{"compound": "Heusler MnCo2Si", "space_group": "Fm-3m", "system": "-1% biaxial strain in the (001) plane", "method": "PBEsol", "net magnetic moment [μB per atom]": 1.2, "observed": "unstrained MnCo2Si (L2_1 Heusler, Fm-3m): saturation moment per atom = 1.242 μB (5 K, SQUID magnetometry)"}
{"compound": "MgZr₆Sn", "space_group": "P6̄m2", "method": "PBEsol", "volume [Å³ per atom]": 22}
{"compound": "NiTi martensite", "system": "under uniaxial strain of -1% in the [100] direction", "method": "r²SCAN", "density of states within about 0.2 eV of the Fermi level [states/eV per atom]": 0.489, "mean Fermi velocity [10⁵ m/s]": 2.670, "energy relative to the unstrained cell [meV/atom]": 0.586, "uniaxial stress, positive in tension [GPa]": -1.456}
{"compound": "Ta₃W₅", "space_group": "Im3̄m", "method": "OFR2", "volume [Å³ per atom]": 16}